DFT results

orthorhombic tantalum monoboride (TaB) (space group #63), +1.5% uniaxial strain along [001]; r2SCAN; cell volume per atom: 11 Å3/atom; vs expt.: unstrained TaB (Cmcm): volume 11.21 Å³/atom (diffraction)